First-principles data

Sn<sub>2</sub>Si<sub>4</sub>C<sub>5</sub>Ge (space group Pm, No. 6) was studied in revTPSS (remark: doubtful: it includes the strain energy of another functional's geometry), where its formation energy equals 0.20 eV per atom. Within r2SCAN+rVV10, rock salt ZrC (space group Fm-3m, No. 225) (remark: doubtful: it includes the strain energy of another functional's geometry) is found to have a formation energy of -1.08 eV per atom. Measurements on it find a formation enthalpy of -45 kcal/mol (298 K). Within PBEsol, TiVGe<sub>4</sub> (space group F222, No. 22) is found to have a formation energy of -0.38 eV per atom. Within MACE-MPA-0+D3(BJ) (machine-learned potential), chalcopyrite CuInS<sub>2</sub> is found to have a formation energy of -0.54 eV per atom. As measured, it has a formation enthalpy of -221.7 kJ/mol, or -0.5744 eV/atom.